Computed values

compound & space group & system & theory & remark & result & experiment \\
\hline
Ti$_{4}$VIr$_{3}$ & I4/mmm & (100)-oriented surface, 6.5 Å thick & hybrid DFT (HSE06) & - & work function 4.58 eV & - \\
Y4PdCu2Zn & - & (11-20) film, about 7 Å thick ({110} on the underlying cubic axes), with Au for the outermost Cu & DFT (PBEsol) & - & work function 3.44 eV & - \\
CdHg11S12 & Pm & - & DFT (PBEsol) & - & average distance between Cd and its 4 nearest neighbours 2.533 Å; average distance between Hg and its 4 nearest neighbours 2.550 Å & - \\
K$_{3}$Cl$_{2}$I & P$\bar{3}$m1 & - & hybrid DFT (HSE06) & - & a 4.661 Å; c 11.51 Å; theoretical density 2.417 g/cm3; mean nearest-neighbour distance 3.264 Å; shortest interatomic contact 3.218 Å & - \\
2H-NbTe2 & P63/mmc & sheet, 2 layers & rev-vdW-DF2 & - & work function 5.25 eV & - \\
ScPt$_{9}$Sn$_{2}$ & P4/mmm & Bi dopant on a Sn site, site fraction 1/4 & DFT (PBEsol) & - & energy of substitution 1.62 eV & - \\
LaAuS2 & C2/m & - & DFT (PBEsol) & - & electron band mass 0.39 mₑ & - \\
Fr$_{2}$WOCl$_{5}$ & I4mm & (100)-oriented surface, 10.7 Å thick & HISS & - & calculated band-gap energy 0.00 eV & - \\
BiSbO$_{4}$ & I4$_{1}$/a & - & DFT (PBEsol) & doubtful: the cell is unstable against strain in DFT & elastic constant C$_{11}$ 192.2 GPa; elastic constant C$_{12}$ 151.3 GPa; elastic constant C$_{13}$ 79.24 GPa; elastic constant C$_{33}$ 166.1 GPa; elastic constant C$_{44}$ 22.77 GPa & - \\
Mn2Fe2Co2SnSi & P-4m2 & - & HSE03 & - & magnetic moment per atom 1.97 Bohr magnetons per atom & - \\
Hf$_{2}$ZrC$_{2}$N & P$\bar{3}$m1 & - & DFT (r2SCAN) & - & E$_{f}$ -1.43 eV/atom & - \\
Sc$_{5}$ZrP$_{6}$ & C2/m & (010)-oriented surface, 5.6 Å thick & hybrid DFT (HSE06) & - & density of states N(E) averaged over approximately E$_{F}$ ± 0.2 eV 0.363 states/eV per atom & - \\
UFeGa & P$\bar{6}$2m & - & DFT (PBEsol) & - & volume per atom 15.6 Å³/atom & - \\
Pd$_{2}$Ni$_{2}$Zn$_{3}$ & R$\bar{3}$m & (10$\bar{1}$1)-oriented surface, 7.0 Å thick & hybrid DFT (HSE06) & - & work function 4.09 eV & - \\
Ti$_{4}$Al & Imma & (100)-oriented surface, 6.6 Å thick & DFT (r2SCAN) & - & surface formation energy 2.06 J/m2 & - \\
Ni$_{3}$Bi$_{2}$Te$_{2}$ & C2/m & (110)-oriented surface, 11.3 Å thick & DFT (PBEsol) & - & density of states N(E) averaged over approximately E$_{F}$ ± 0.2 eV 0.552 states/eV per atom & - \\
L12 PtNi$_{3}$ & - & (311)-oriented surface, 6.5 Å thick & hybrid DFT (HSE06) & - & calculated band-gap energy 0.00 eV & - \\
Ta7NbN4 & P3m1 & neutral Ta vacancy (site 2 of 7), 48-atom cell, from the pure elements & MACE-MPA-0 (machine-learned potential) & - & defect formation energy 2.75 eV & - \\
Cd$_{3}$Sn$_{4}$HgTe$_{8}$ & C2/m & In dopant on a Sn site (site 1 of 2), site fraction 1/8 & DFT (r2SCAN) & - & density of states N(E) averaged over approximately E$_{F}$ ± 0.4 eV 0.282 states/eV per atom & - \\
NbW$_{2}$Mo$_{3}$ & Cmmm & (010)-oriented surface, 14.2 Å thick & r²SCAN+D3(BJ)-ATM & - & work function 3.84 eV & - \\
B$_{3}$Si & Imma & Br dopant on a B site (site 4 of 4), site fraction 1/48 & hybrid DFT (HSE06) & - & calculated widest band gap in the vicinity of the Fermi level 1.044 eV; calculated E$_{LUMO}$ − E$_{HOMO}$ 1.044 eV & undoped B3Si (Imma): band gap = 2.0 eV (diffuse reflectance) \\
Ca$_{3}$N$_{2}$ & P$\bar{3}$m1 & (10$\bar{1}$1)-oriented surface, 8.9 Å thick & DFT (r2SCAN) & - & ionization energy 2.48 eV & - \\
CoNi$_{2}$Sb & P4/mmm & - & r²SCAN+SOC & - & density of states N(E) averaged over approximately E$_{F}$ ± 0.4 eV 0.837 states/eV per atom & - \\
HfTa$_{2}$NbC$_{4}$ & Pmm2 & neutral Nb vacancy, 32-atom simulation cell & r²SCAN+SOC & doubtful & density of states N(E) averaged over approximately E$_{F}$ ± 0.4 eV 0.252 states/eV per atom & - \\
RuPdSi$_{4}$ & R$\bar{3}$m & neutral N interstitial, 24-atom cell, chemical potentials of the pure elements & LAK & doubtful: it includes the strain energy of another functional's geometry & defect formation energy -0.17 eV & - \\
Zn$_{4}$In$_{4}$PO$_{9}$ & Cm & long dopant–dopant distance & DFT (r2SCAN) & doubtful: the reference from which the result counts may be unsound & pair binding energy (negative = bound) -0.820 eV & - \\
Ruddlesden–Popper Sr$_{3}$V$_{2}$O$_{7}$ & I4/mmm & As dopant on an O site (site 2 of 3), site fraction 1/28 & hybrid DFT (HSE06) & doubtful: the cell isn't fully relaxed & energy of substitution 1.06 eV & - \\
GeSi$_{5}$ & R32 & - & optB86b-vdW & doubtful: it includes the strain energy of another functional's geometry & E$_{f}$ 0.02 eV/atom & - \\
Ti$_{2}$SnN & P6$_{3}$/mmc & neutral Ti vacancy, 32-atom cell, chemical potentials of the pure elements & DFT (PBEsol) & - & defect formation energy 2.43 eV & - \\
CaMg$_{3}$ & P6$_{3}$/mmc & (10$\bar{1}$1)-oriented surface, 11.8 Å thick & MEAM (force field) & - & surface formation energy 0.62 J/m2 & - \\
CuGe & P6$_{3}$/mmc & - & hybrid DFT (HSE06) & - & calculated band-gap energy 0.00 eV & - \\
SrRuCoO$_{6}$ & P312 & neutral native Ru interstitial, 27-atom simulation cell & DFT (r2SCAN) & - & largest displacement magnitude among host-lattice atoms 0.340 Å & - \\